Calculated properties

When the (110) surface of zinc-blende GaN (F-43m) (4.8 Å film) is calculated with DFT (PBE), the EA is 4.1 eV. Measurements on GaN (wurtzite, P63mc) find an electron affinity of 4.1 eV (298 K).
When the (1 0 0) surface plane of LaNiSi (I4$_{1}$md) (4.2 Å thick layer) is calculated with DFT (PBE), the theoretical E$_{g}$ is 0.0 eV. When bulk LaNiSi (I41md) is measured, the band gap is 0 eV (a metal, no gap).